Simulation summary

According to DFT (r2SCAN), BiPdLi2 [No. 216] has a minimum plasma frequency over polarization directions of 5.87 eV, an integrated solar absorptance A_sol of an optically flat surface of 40 %, a −Re(ε)/Im(ε) at a wavelength of 633 nm of 0.65, a reflectance R at λ = 633 nm of 38 % and a daylight transmittance at a film thickness of 10 nm of 78 %.
At the DFT-PBEsol level, TbHgTl5Pb [Immm] shows a crystallographic density D_x of 12.32 g/cm3 and a density of states at the Fermi level of 0.43 per eV per atom.
At the DFT (r2SCAN) level, Mg2FeH6 [Fm-3m] shows a net magnetization of 0.00 μ_B/atom.
At the DFT (r2SCAN) level, Tl2TeO3 [No. 8] shows a mean atomic volume of 21.0 Å^3/atom. In the lab, Tl2TeO3 (Pban) shows a volume of 20.17 Å³/atom (298 K, diffraction).
According to DFT (r2SCAN), Rh5NiHfSc [No. 123] has a mean atomic volume of 14.5 Å^3/atom.
According to DFT-PBE, Y5Si3 [P63/mcm] has a mean atomic volume of 24.7 Å^3/atom.
At the r2SCAN+D4 level, ThPI [No. 59] shows a ΔE_f of -1.42 eV atom⁻¹.
According to DFT (r2SCAN), alpha-Al2O3 [R-3c] has a ΔE_f of -3.31 eV atom⁻¹. In the lab, Al2O3 (R-3c) shows a formation enthalpy of -1674 kJ/mol, or -3.47 eV/atom (Cr2O3 type, 298 K).
At the r2SCAN+rVV10 level, MnSbSe2Cl [No. 12] shows a ΔE_f of -0.82 eV atom⁻¹.
According to hybrid DFT (HSE06), Sn2Hg3Rb2F12 [No. 12] has a calculated smallest direct gap of 3.24 eV.
At the DFT (r2SCAN) level, IrLuSi [No. 62] shows a spectral width of the hyperbolic region of 0.00 eV, a C* value in CIELAB colour space of 2, a L* of 71, an a* of 0.00, a CIE b* of -2 and a minimum plasma frequency over polarization directions of 1.95 eV.
At the DFT (r2SCAN) level, KBaSb [F-43m] shows a crystallographic density D_x of 3.53 g/cm3, a decomposition energy ΔE_d (compound minus competing phases) of 40 meV atom⁻¹ and a crystal binding energy relative to isolated atoms of 2.79 eV atom⁻¹.
At the DFT-PBEsol level, Rh2SrB2 [No. 139] shows a ρ_el-ph (T = 300 K, lowest-resistivity direction) of 18.25 μΩ·cm, a ratio of the resistivity along the least conductive direction to that along the most conductive of 2.42, a phonon-limited electrical resistivity at 77 K from the Ziman formula of 2.40 μΩ·cm, a phonon-limited TCR at room temperature of 0.43 % per K, a Drude scattering time τ at room temperature of 34.8 fs and an unscreened plasma energy ħω_p calculated with the PBEsol functional of 2.49 eV.
According to hybrid DFT (HSE06), Ca2PbMoO6 [R3] has a calculated smallest direct gap of 3.19 eV and a bandgap calculated with spin–orbit coupling (SOC) of 2.97 eV.
At the r2SCAN, for the best-conducting or the mean polarisation level, BiAuPd2 [No. 225] shows an energy of the first plasmon for the polarisation of highest conductivity or averaged over polarisations of 11.29 eV.
At the DFT (r2SCAN) level, LaCo2B2 [I4/mmm] shows a ρ(300 K) for 8 nm × 8 nm wire from r2SCAN of 31.6 μΩ·cm.
According to DFT (r2SCAN), ThCdN2 [No. 166] has a mean atomic volume of 19.6 Å^3/atom.
According to DFT-PBEsol, TlPd5CsTe2 [No. 123] has a phonon-limited resistivity along the most conductive direction at room temperature, including spin-orbit coupling of 29.67 μΩ·cm, a ratio of the largest to the smallest principal resistivity with spin-orbit coupling (SOC) of 89.23, a Ziman resistivity ρ_e-ph at T = 77 K with spin-orbit coupling (SOC) of 8.98 μΩ·cm, a temperature coefficient of the phonon-limited resistivity at room temperature with spin-orbit coupling of 0.346 % per K, a Drude scattering time τ at room temperature (with SOC) of 12.6 fs and a plasma frequency (PBEsol+SOC) of 2.97 eV.
At the hybrid DFT (HSE06) level, ThZnTeO6 [No. 33] shows a net magnetization of 0.00 μ_B/atom.
At the hybrid DFT (HSE06) level, PbI2 [No. 51] shows a calculated smallest direct gap of 1.14 eV. In the lab, PbI2 (P-3m1) shows a band gap of 2.53 eV (low temperature, exciton energy plus binding energy, exciton spectroscopy).
According to r2SCAN+rVV10, RbTaP2O8 [No. 12] has a static dielectric constant of 8.7.
According to DFT (r2SCAN), In6Sr [No. 125] has an integrated solar absorptance A_sol of an optically flat surface of 32 %, a −Re(ε)/Im(ε) at a wavelength of 633 nm of 0.27, a reflectance R at λ = 633 nm of 68 %, a daylight transmittance at a film thickness of 10 nm of 13 %, a 633 nm reflectivity contrast between light polarizations of 7 points and a ratio of the second-largest to the largest principal plasma energy of 1.
At the DFT (r2SCAN) level, Pd2Ca5 [No. 15] shows a ΔE_f of -0.48 eV atom⁻¹.
At the r2SCAN, of the electrons alone, at long wavelengths level, PdRb2Te2 [No. 71] shows a birefringence Δn of 1.254 and a refraction index of 2.578.
At the hybrid DFT (HSE06) level, BiLiF6 [No. 148] shows a calculated VBM–CBM gap of 5.17 eV.
At the r2SCAN+rVV10 level, ordered GeTe0.5Se0.5 [No. 11] shows a mean atomic volume of 26.3 Å^3/atom.
At the r2SCAN+rVV10 level, Be2B3P7O24 [No. 21] shows a ΔE_f of -2.49 eV atom⁻¹.
According to r2SCAN+rVV10, Ta4VRu3 [P4/mmm] has a ΔE_f of -0.40 eV atom⁻¹.
According to r2SCAN+rVV10, Tl3H2PO4 [No. 146] has a ΔE_f of -1.26 eV atom⁻¹.
According to r2SCAN+rVV10, BaSiF6 [No. 148] has a calculated smallest direct gap of 9.04 eV.
At the r2SCAN+rVV10 level, AuTlS [No. 51] shows a mean atomic volume of 25.8 Å^3/atom.
According to Boltzmann equation in r2SCAN, Zn2Te3O8 [C2/c] (temperature: 300) has a κ_l,avg at room temperature (r²SCAN) of 1.89 W m⁻¹ K⁻¹, a lowest directional κ_L at room temperature (r2SCAN, phonon BTE) of 1.61 W m⁻¹ K⁻¹, a κ_L anisotropy (max/min) at room temperature from the r²SCAN phonon BTE of 1.50, a mean fractional phonon linewidth at room temperature from r²SCAN Boltzmann transport calculations of 3.5 % and an off-diagonal share of the lattice thermal conductivity at room temperature from r2SCAN Boltzmann transport of 23 %.